DFT results

[r²SCAN] Cd2Hg2S3Se (Pm): ΔEf = -0.5 eV atom⁻¹
[LDA] In3AlP2SbAs (Cm, #8) (remark: doubtful: it includes the strain energy of another functional's geometry): ΔEf = -0.2 eV atom⁻¹
[vdW-DF-cx] YTaO4 (I4_1md, #109) (remark: doubtful: it includes the strain energy of another functional's geometry): ΔEf = -3.4 eV atom⁻¹; vs measured: YTaO4 (M' monoclinic, P2/c): formation enthalpy = -2067 kJ/mol (powder, 298 K, oxide melt solution calorimetry with literature oxide enthalpies)
[vdW-DF-C09] Sc2MoGa5 (I4mm, #107) (remark: doubtful: it includes the strain energy of another functional's geometry): ΔEf = -0.4 eV atom⁻¹
[SevenNet-0 (machine-learned potential)] SrHfO3 (P4/mbm, #127): ΔEf = -3.4 eV atom⁻¹; vs measured: SrHfO3 (Pnma): formation enthalpy = -1784 kJ/mol (298 K, Kubaschewski's thermochemical tables)
[PET-MAD-S 1.6 (machine-learned potential)] PdSnTeSe3 (P2_1, #4): ΔEf = -0.2 eV atom⁻¹
[GGA-PBEsol] Ag4CuIn (P3m1, #156): ΔEf = 0.1 eV atom⁻¹
[PET-OMAD-S+D3(BJ) (machine-learned potential)] Sc2Te3 (Immm): ΔEf = -1.2 eV atom⁻¹
[LDA] YFeGe (I4/mmm, #139) (remark: doubtful: it includes the strain energy of another functional's geometry): ΔEf = -0.6 eV atom⁻¹
[r²SCAN] Ni8B3C (P422, #89): ΔEf = -0.1 eV atom⁻¹
[HSE] Zr5Ti3Pd2Au2 (Imm2, #44): ΔEf = -0.4 eV atom⁻¹
[r²SCAN+SOC] NbTi2Te2Se4 (C2/m, #12) (remark: doubtful: it includes the strain energy of another functional's geometry): ΔEf = -1.0 eV atom⁻¹